{"formula": "N₂TaTi", "sg": "P-62m", "xc": "DFT (LDA)", "volume [Å³/atom]": 9.9}
{"formula": "ordered Mg₀.₅Zn₀.₅S₀.₇₅Te₀.₂₅", "sg": "P3m1", "xc": "DFT-PBEsol", "volume [Å³/atom]": 23.0}
{"formula": "MgO₆V₂", "sg": "C2/m", "xc": "DFT-r2SCAN", "remark": "doubtful: a label or description may not fit the structure that was computed", "volume [Å³/atom]": 13.0, "observed": "volume 11.28 Å³/atom (diffraction)"}
{"formula": "O₄PtSn", "sg": "I4₁md", "xc": "r2SCAN+rVV10", "volume [Å³/atom]": 11.4}
{"formula": "ordered SrSn₀.₅Si₀.₅O₃", "sg": "P2₁", "xc": "DFT-r2SCAN", "volume [Å³/atom]": 15.4}
{"formula": "Cs2Ag2ThS4", "sg": "C2/m", "xc": "PET-OMat-S (machine-learned potential)", "volume [Å³/atom]": 28.7}
{"formula": "Ag₂InZr", "sg": "P4mm", "xc": "PET-OMAD-S (machine-learned potential)", "volume [Å³/atom]": 19.0}
{"formula": "IBr", "sg": "Cmcm", "xc": "BEEF-vdW", "remark": "doubtful: it relaxed to a cell whose proportions differ from the given one's by over 8%", "volume [Å³/atom]": 46.1}